With DFT (PBEsol), we obtain for Nb4AsP3 (Pmm2) (biaxial ε∥ = -2% on (001) ≡ {001}_tet) a lattice constant a of 3.271 Å, a lattice constant b of 3.290 Å and a lattice constant c of 11.61 Å.
With DFT (PBE), we obtain for ScAlN2(10-10) (R-3m) (3.5 Å slab) a calculated band gap of 1.46 eV.
With DFT (PBE), we obtain for chromium incorporated on the iron sublattice in Fe2CoZn (P4/mmm) (doped with 25% chromium) a lattice constant a of 3.599 Å, a lattice constant c of 3.682 Å and a mean distance from the doped site to its 12 nearest neighbours of 2.564 Å.
With DFT (PBEsol), we obtain for Na3P2NO6 (Imm2) a bulk modulus of 23 GPa.
With DFT (r2SCAN), we obtain for Ta2NbIr(110) (Fm-3m) (6.8 Å slab) a density of states within about 0.2 eV of the Fermi level of 0.884 states/eV per atom.
With DFT (r2SCAN), we obtain for an ultrathin sheet of InFe3O4Cl4 (remark: not the ground state) a largest spin moment on one atom of 3.854 μB.
Calculations on RuNiCu3 (I4mm) with MACE-MPA-0 (machine-learned potential) yield a shear modulus (Hill average) of 61.55 GPa, a Young's modulus (Hill average) of 164.1 GPa, an elastic constant C11 of 251.2 GPa, an elastic constant C12 of 113.4 GPa, an elastic constant C13 of 140.3 GPa and an elastic constant C33 of 193.4 GPa.
Calculations on H-phase Ti2AlN with DFT (PBE) yield a density of states within about 0.4 eV of the Fermi level of 0.456 states/eV per atom.
With vdW-DF-C09, we obtain for Mo2SeTe3 (Pmn2_1) a volume of 24.0 Å³ per atom.
With MACE-MPA-0 (machine-learned potential), we obtain for Si2CGe(11-20) (P3m1) (3.4 Å slab) a surface energy of 0.63 J/m².
With DFT-LDA, we obtain for Fe2CoCu(110) (Pmmm) (4.0 Å slab) a surface energy of 2.57 J/m².
With rVV10, we obtain for W2TiMoSi8 (P-1) (remark: doubtful: it includes the strain energy of another functional's geometry) an energy of formation of -0.27 eV per atom.
Calculations on VSnO4(100) (Cmmm) (9.7 Å slab) with PW91 yield a net moment of 0.17 μB per atom.
With DFT (PBEsol), we obtain for CuPt-ordered Ga2PAs a lattice constant a of 3.922 Å and a lattice constant c of 19.22 Å.
Calculations on In2O3 (C2/m) with SevenNet-l3i5 (machine-learned potential) yield a volume of 13.8 Å³ per atom. As measured, In2O3 (R-3c) has a volume of 12.61 Å³/atom (diffraction).
With DFT (PBEsol), we obtain for zirconium incorporated on the yttrium sublattice in elpasolite Rb2NaYF6 (Fm-3m) (on 1 of 4 sublattice sites) (remark: doubtful: it includes the strain energy of another functional's geometry) a substitution energy of 3.13 eV.